Computed values

DFT-LDA gives rocksalt germanium monosulfide (Fm3̄m) (remark: doubtful: it includes the strain energy of another functional's geometry) an energy relative to the Pnma phase of 17.67 meV/atom.

GGA-PBEsol gives tantala (Ta₂O₅) (Pmmn) a Voigt–Reuss–Hill shear modulus of 58.93 GPa, a VRH Young's modulus of 162.0 GPa, a Poisson's ratio ν_H in the Hill approximation of 0.375, an aggregate compressional wave velocity V_P of 6.219 km s⁻¹ and an isotropic aggregate V_S of 2.784 km s⁻¹. Experimentally, Ta2O5 (amorphous) has a Young's modulus of 140 GPa (500 nm thick deposited film, nanoindentation). Experimentally, Ta2O5 (phase not stated) has a shear modulus of 58 GPa (effective C44 of textured sputtered film, surface acoustic waves), a Poisson's ratio of 0.23 (deposited film), a longitudinal speed of sound of 4.8 km/s (textured polycrystalline sputtered film) and a transverse speed of sound of 2.6 km/s (textured polycrystalline sputtered film).

GGA-PBEsol predicts that SrLaZnSbO6 (F-43m) (remark: without LO-TO splitting) has a highest optical phonon frequency at Γ of 760 cm⁻¹.

GGA-PBE gives Mg₃Al (Pm3̄m) a D(E) averaged from about 0.2 eV below to about 0.2 eV above E_F of 0.410 states/eV per atom, an average electron speed at the Fermi level of 10.09 10⁵ m/s, a Voigt–Reuss–Hill shear modulus of 23.39 GPa, a VRH Young's modulus of 59.73 GPa, a C11 of 70.89 GPa and a C12 of 31.56 GPa.

GGA-PBEsol predicts that BaSrF4 (P4/nmm) (+1% biaxial strain in the (001) plane) has a strain along the (001) plane normal of -0.815 %.

LDA+SOC gives HfNbC₂ (P4/mmm) a D(E) averaged from about 0.2 eV below to about 0.2 eV above E_F of 0.311 states/eV per atom and an average electron speed at the Fermi level of 6.787 10⁵ m/s.

PBE+D3(BJ) predicts that MoVS₄ (P6̄m2) (-0.5% biaxial strain in the (0001) plane) has a lattice constant a of 3.129 Å, a unit cell dimension c of 11.83 Å, a mass per unit volume of 4.554 g/cm3, a mean nearest-neighbor separation of 2.368 Å, a shortest bond length from Mo to its first coordination sphere of 2.394 Å and a longest Mo–X distance (X = first-shell neighbor) of 2.394 Å.

GGA-PBEsol predicts that Na₂Li₂OSe (R3̄m) has a theoretical energy gap of 1.3 eV.

GGA-PBEsol predicts that In5Sc3N8 (Cmm2) (+1.5% biaxial strain in the (010) plane, other dimensions held) has a theoretical smallest direct gap of 0.789 eV.

GGA-PBE predicts that Au₃TaSe₃S (R3m) (remark: without LO-TO splitting) has a highest optical phonon frequency at Γ of 356 cm⁻¹.

MACE-MPA-0 (machine-learned potential) predicts that La₂CuP₂Se (P6̄m2) has an average volume per atom of 31 Å³ per atom.

DFT-LDA predicts that ordered Mg₀.₂₅Zn₀.₇₅Te (P6₃mc) has an effective mass of electrons of 0.11 m_0.

SevenNet-l3i5 (machine-learned potential) predicts that Ge₂N₂O (Cmc2₁) (-2.4% biaxial strain in the (100) plane) has an average volume per atom of 14 Å³ per atom. In the lab, unstrained Ge2N2O (Cmc21) shows a volume of 13.68 Å³/atom (diffraction).

GGA-PBEsol predicts that Mn2Ag3Ni3 (P-4m2) has a net spin moment of 1.2 μB per atom.

r²SCAN+rVV10 predicts that tetradymite-type Sb₂SeTe₂ (+1% biaxial strain in the (0001) plane) has an average volume per atom of 31 Å³ per atom. Experiment gives unstrained Sb2SeTe2 (R-3m) a volume of 30.32 Å³/atom (302 K, diffraction).

DFT-LDA gives zinc-blende CdS (F-43m) a theoretical energy gap of 0.8 eV. In experiments on it, the band gap is 2.4 eV (sphalerite).

PBE+U predicts that GdRu₄Sn₆ (I4̄2m) has a formation energy per atom of -0.3 eV/atom.

GGA-PBE predicts that Ga8P5As3 (Pm) has a shortest bond length from As to its first coordination sphere of 2.448 Å and a longest As–X distance (X = first-shell neighbor) of 2.478 Å.

CHGNet 0.3.0 (machine-learned potential) gives GdFeO3-type bismuth nickelate (+1% biaxial strain in the (001) plane) an average volume per atom of 12 Å³ per atom.

GGA-PBEsol predicts that Zn2SeS (P3m1) (+1% uniaxial strain along [11-20]) has an average volume per atom of 21 Å³ per atom.

GGA-PBEsol gives tellurium dioxide (TeO₂) (P2₁2₁2₁) (remark: doubtful) a mean nearest-neighbor separation of 1.901 Å.

rev-vdW-DF2 predicts that MoReS₂Se₂ (P3m1) has a mass per unit volume of 7.408 g/cm3, a mean nearest-neighbor separation of 2.449 Å, a lattice constant a of 3.207 Å, a unit cell dimension c of 12.69 Å and a mean Mo-site bond distance (CN = 6) of 2.471 Å.

PET-OMat-S (machine-learned potential) gives ordered Sn₀.₃₇₅Si₀.₁₂₅Ge₀.₅ (P3m1) an average volume per atom of 28 Å³ per atom.

HSE06@PBE predicts that PtBrCl (Cc) (+1% biaxial strain in the (010) plane) has a theoretical energy gap of 2.0 eV.